Simulation summary

In experiments on unstrained GeO2 (rutile, P42/mnm), the band gap is 4.68 eV (10 K, optical absorption). rutile germanium(IV) oxide (uniaxial ε_[110] = +2.4%, ε⊥ = 0) was studied in revM11, where its calculated electronic band gap equals 9.37 eV.
Within GGA-PBEsol, ScRhPt2 (P4/mmm) (on the lattice of ScRhAu2) is found to have a basal-plane resistivity scaling figure of merit (ρ0λ) of 8.027 10⁻¹⁶ Ω m² and a ρ0 × λ (∥ c) of 7.710 10⁻¹⁶ Ω m².
ScBi2O4Br (P4/mmm) was studied in r²SCAN, where its crystallographic density Dx equals 7.651 g/cm^3, its nearest-neighbor distance averaged over all atoms equals 2.374 Å, its unit-cell parameter a equals 3.782 Å, its c equals 9.208 Å and its Sc-site bond length averaged over the 8 nearest neighbours equals 2.280 Å.
PdCu2 (C2/m) (P = 2 GPa) was studied in r²SCAN (remark: without LO-TO splitting), where its highest Γ-point phonon frequency equals 250 cm^-1.
Within GGA-PBEsol, Tl3AsSe3 (R3m) (remark: without LO-TO splitting) is found to have a highest Γ-point phonon frequency of 233 cm^-1.
CaRuO4 (I4_1/a) (under biaxial strain of -1% in the (001) plane) was studied in r²SCAN, where its net spin moment equals 0.00 μ_B/atom.
AgCuTlInS4 (I-4) was studied in r²SCAN, where its lowest zone-centre optic mode frequency (negative when imaginary) equals 43.47 cm^-1.
Experimentally, CuAlO2 (delafossite, R-3m) has a thermal conductivity of 3.5 W/(m K) (298 K, bulk material) and a thermal conductivity of 3.5 W/(m K) (298 K). Within GGA-PBEsol, 2H-CuAlO2 (P63/mmc) is found to have a mean phonon thermal conductivity κph at a temperature of 300 K of 60.99 W/(m·K), a κL perpendicular to c at 300 K of 54.19 W/(m·K), a lattice thermal conductivity parallel to c (300 K) of 74.60 W/(m·K) and an isotopically pure lattice thermal conductivity κ_pure at 300 K, averaged over x, y and z of 61.83 W/(m·K).